According to MACE-MPA-0 (machine-learned potential), fluorite-type nickel disilicide (under uniaxial strain of +1.2% in the [001] direction) (remark: without LO-TO splitting) has a highest optical phonon frequency at Γ of 272 1/cm.

At the PET-MAD-S 1.6 (machine-learned potential) level, VTa3O10 (Pm) ((100)-plane biaxial strain: -0.75%) (remark: without LO-TO splitting) shows a highest optical phonon frequency at Γ of 1003 1/cm.

Experimentally, InAs (P63mc) has a highest zone-centre phonon of 217.2 cm⁻¹ (nanostructure, 78 K, Raman scattering). At the LDA level, wurtzite InAs (P63mc) (+3% biaxial strain in the (0001) plane) (remark: without LO-TO splitting) shows a highest optical phonon frequency at Γ of 207 1/cm.

According to PBEsol, Cs2SnI6 (Fm-3m) (-1% uniaxial strain along [001]) (remark: without LO-TO splitting) has a highest optical phonon frequency at Γ of 158 1/cm.

According to PET-MAD-S 1.6 (machine-learned potential), Nb4W3Mo (Pm) (remark: without LO-TO splitting) has a highest optical phonon frequency at Γ of 205 1/cm.

In experiments on unstrained SnO2 (rutile, P42/mnm), the highest zone-centre phonon is 776 cm⁻¹ (B2g Raman). At the PBEsol level, anatase-type tin dioxide (I4_1/amd) (under uniaxial strain of -1% in the [110] direction) (remark: without LO-TO splitting) shows a highest optical phonon frequency at Γ of 730 1/cm.

At the PBEsol level, TlAsI4 (Cmmm) (remark: without LO-TO splitting) shows a highest optical phonon frequency at Γ of 178 1/cm.

According to r2SCAN, Ge3Si (P3m1) (remark: without LO-TO splitting) has a highest optical phonon frequency at Γ of 407 1/cm.